Calculated properties

B3LYP run on Eu2ZnGe2OS6 (P-421m, No. 113) finished: atomic volume = 24.1 Å³/atom
r²SCANh run on Si2ON2 (Cmc21, No. 36) finished: atomic volume = 11.8 Å³/atom [experiment: volume 11.81 Å³/atom (diffraction)]
PBE run on triclinic RuP4 finished: atomic volume = 15.8 Å³/atom [experiment: volume 15.44 Å³/atom (diffraction)]
rev-vdW-DF2 run on C15 CaAl2 (Fd-3m) finished: atomic volume = 21.0 Å³/atom [experiment: volume 21.49 Å³/atom (diffraction)]
r²SCAN+D3 run on chalcopyrite ZnGeAs2 finished: atomic volume = 22.2 Å³/atom [experiment: volume 22.40 Å³/atom (diffraction)]
PET-OMATPES (a learned potential that was trained on r²SCAN), at its own relaxed structure and not DFT's run on Pd3Si (Pnma, No. 62) finished: atomic volume = 14.6 Å³/atom
r²SCAN+D3 run on orthorhombic VIr finished: atomic volume = 13.4 Å³/atom [experiment: volume 13.67 Å³/atom (diffraction)]
revPBE+D3 run on Li2In2SiSe6 (Cc, No. 9) finished: atomic volume = 23.7 Å³/atom [experiment: volume 25.07 Å³/atom (296 K, diffraction)]